DFT results

Experiment gives BaIn2P2 (P21/m) a volume of 26.92 Å³/atom (90 K, diffraction). According to r²SCAN, BaIn₂P₂ in #194 has a volume of 28.1 A^3/atom.

According to r²SCAN, MgNi12Al3 in P4/mmm has a volume of 11.2 A^3/atom.

When Sm2O2Te (I4/mmm) is measured, the volume is 20.23 Å³/atom (diffraction). At the r²SCAN level, Sm₂O₂Te in #139 shows a volume of 20.5 A^3/atom.

At the r²SCAN+U level, ZnNi₂O₄ in #88 shows a volume of 9.8 A^3/atom.

At the r²SCAN+rVV10 level, Sc₄SbTe₃ in #166 shows a volume of 25.2 A^3/atom.

At the r²SCAN level, PdCu₃Au₄ in #123 shows a volume of 14.9 A^3/atom.

According to r²SCAN, Zr2SnN in P63/mmc has a volume of 17.3 A^3/atom.

At the r²SCAN level, Hf₂Zr₂N₃ in #12 shows a volume of 13.5 A^3/atom.

According to r²SCAN, TaMnGe in #189 has a volume of 15.0 A^3/atom.

At the r²SCAN level, CsDyO₂ in #194 shows a volume of 18.4 A^3/atom.

At the r²SCAN+D4 level, As3Te2Se in P-3m1 shows a volume of 25.5 A^3/atom.

In the lab, KBiSe2 (R-3m) shows a volume of 30.22 Å³/atom (298 K, diffraction). At the r²SCAN level, beta-KBiSe₂ shows a volume of 30.6 A^3/atom.

According to r²SCAN+rVV10, Au₂SbS₂ in #12 has a volume of 24.2 A^3/atom.

According to r²SCAN, Sc₄Ga₂O in #139 has a volume of 18.5 A^3/atom.

At the r²SCAN level, La₂SnAs in #166 shows a volume of 32.5 A^3/atom.

According to r²SCAN+rVV10, AlNbBr₈ in #63 has a volume of 31.6 A^3/atom.

At the HSE06 level, La₂OS₂ in #14 shows a volume of 22.6 A^3/atom.

When TiSnSb (Fddd) is measured, the volume is 21.56 Å³/atom (diffraction). At the r²SCAN+rVV10 level, TiSnSb in #70 shows a volume of 21.6 A^3/atom.

At the HSEsol level, Be7CdSn8Sb16 in I-4 shows a volume of 27.9 A^3/atom.

According to r²SCAN+rVV10, B27 HfB has a volume of 12.8 A^3/atom.

According to optB86b-vdW, GeAs₄Se₇ in #164 has a volume of 22.9 A^3/atom.

According to r²SCAN, WCr₂ in #227 has a volume of 12.9 A^3/atom.

According to r²SCAN+rVV10, KRu2P2 in I4/mmm has a volume of 19.7 A^3/atom.

At the r²SCAN level, Mg15SnNb32O96 in C2 shows a volume of 11.5 A^3/atom.

Measurements on SnSe2 (P-3m1) find a volume of 25.74 Å³/atom (diffraction). At the r²SCAN+rVV10 level, SnSe₂ in #140 shows a volume of 25.4 A^3/atom.

According to r²SCAN+rVV10, CsHg₃ in #194 has a volume of 34.7 A^3/atom.

At the r²SCAN level, Hf₅ZrC₅ in #8 shows a volume of 13.8 A^3/atom.

At the r²SCAN level, LaPd₃In₂ in #191 shows a volume of 20.9 A^3/atom.

According to r²SCAN, columbite-type CdTa₂O₆ has a volume of 12.5 A^3/atom.

At the PBE0 level, pyrochlore La2Hf2O7 in Fd-3m shows a volume of 14.2 A^3/atom.

At the r²SCAN level, MgCu₅ in #155 shows a volume of 12.4 A^3/atom.

At the r²SCAN level, FeNiSb₄ in #10 shows a volume of 20.8 A^3/atom.